| Formula | Symmetry | System | Functional | Result | experiment |
|---|---|---|---|---|---|
| Hf2ZrS2Se4 | - | two-dimensional (2D) nanosheet | CHGNet 0.3.0 (machine-learned potential) | lowest optical phonon at the zone centre (negative if imaginary) 49.14 cm⁻¹ | - |
| GaAlN2 | P3m1, no. 156 | - | DFT-PBEsol | lowest optical phonon at the zone centre (negative if imaginary) 116.2 cm⁻¹; mean electronic relative permittivity 5.133; long-wavelength refractive index (mean over directions) 2.266; birefringence (extraordinary less ordinary index) 0.038 | Al0.5Ga0.5N (alloy, P63mc): electronic permittivity 4.4 (film, in the basal plane, infrared ellipsometry) |
| bismoclite (BiOCl) | - | 2 GPa | PET-OMat-S+D3(BJ) (machine-learned potential) | lowest optical phonon at the zone centre (negative if imaginary) 76.06 cm⁻¹ | - |
| InGaAlP3 | Cm, no. 8 | - | DFT-PBE | lowest optical phonon at the zone centre (negative if imaginary) 80.37 cm⁻¹; mean electronic relative permittivity 9.921; long-wavelength refractive index (mean over directions) 3.150 | - |
| NbAlBi | Cc, no. 9 | - | PET-OMat-S (machine-learned potential) | lowest optical phonon at the zone centre (negative if imaginary) 44.76 cm⁻¹ | - |
| MgTl2As2 | R-3m, no. 166 | lattice fixed to that of MgAl2As2 | PET-MAD-S 1.6 (machine-learned potential) | lowest optical phonon at the zone centre (negative if imaginary) 46.38 cm⁻¹ | - |
| ScAl2Sb3 | P-6m2, no. 187 | - | DFT-PBEsol | lowest optical phonon at the zone centre (negative if imaginary) 60.42 cm⁻¹ | - |
| WMoSe4 | P-6m2, no. 187 | -1.6% isotropic strain within the (0001) plane | PBE+D3(BJ) | lowest optical phonon at the zone centre (negative if imaginary) 29.83 cm⁻¹; mean electronic relative permittivity 13.72; long-wavelength refractive index (mean over directions) 3.704 | - |
| MgAl2 | Fd-3m, no. 227 | +1.5% biaxial (001) strain at constant perpendicular cell length | DFT-PBE | lowest optical phonon at the zone centre (negative if imaginary) 108.4 cm⁻¹ | - |
| FeSi-type RuSi | - | +1.5% isotropic strain within the (001) plane | DFT-PBE | lowest optical phonon at the zone centre (negative if imaginary) 155.2 cm⁻¹ | - |
| Cd6S3Se2Te | Cm | - | PET-MAD-S 1.6+D3(BJ) (machine-learned potential) | lowest optical phonon at the zone centre (negative if imaginary) 25.85 cm⁻¹ | - |
| RuIr3Si8 | C2/m, no. 12 | - | PET-OMat-S (machine-learned potential) | lowest optical phonon at the zone centre (negative if imaginary) 71.24 cm⁻¹ | - |